Simulation summary

When B1 zinc oxide (-0.5% axial strain in the [111] direction) is calculated with DFT-PBEsol, the static relative permittivity is 25. When unstrained ZnO (P63mc) is measured, the static permittivity is 8.75.
When NaCl-type gallium telluride ((001) in-plane biaxial strain of +2.25%) is calculated with DFT-PBEsol, the frequency of the lowest Γ-point optical mode (negative values denote imaginary frequencies) is 53.75 cm⁻¹.
When Co2Si3 [P-3m1] is calculated with DFT (r2SCAN), the electrical resistivity at 300 K is 25 μΩ-cm.
We ran evGW@r2SCAN on tetragonal GaBP2 [P-4m2] (+1.6% uniaxial deformation along [100], cell otherwise fixed) and found that its calculated direct band gap is 1.612 eV.
When orthorhombic indium monosulfide [Pnnm] ((100) in-plane biaxial strain of -3.6%) is calculated with DFT-PBEsol, the volume per atom is 23 Å³ per atom. In the lab, unstrained InS (Pnnm) shows a volume of 23.29 Å³/atom (diffraction).
We ran DFT (LDA) on orthorhombic TaPd2 [Immm] ((001) in-plane biaxial strain of +1.2%) (remark: doubtful: the average over energy may be far from the value at the Fermi level itself, and can even change the other way) and found that its DOS within ~0.2 eV of E_F is 0.583 states/eV per atom.
We ran hybrid DFT (HSE06) on HfTiN2S [I4mm] (-0.5% biaxial strain in the (001) plane) and found that its a-axis length is 3.850 Å, its length of lattice vector c is 12.20 Å, its density ρ is 5.260 g/cm^3, its mean nearest-neighbour distance is 2.082 Å, its smallest first-neighbour distance of titanium is 2.029 Å and its distance from titanium to the furthest atom in its first coordination sphere is 2.229 Å.
When Cd4SSe3 [R3m] (-2% biaxial strain in the (0001) plane) is calculated with hybrid DFT (HSE06) (remark: without LO-TO splitting), the highest-frequency Γ mode without LO–TO splitting is 281 cm⁻¹.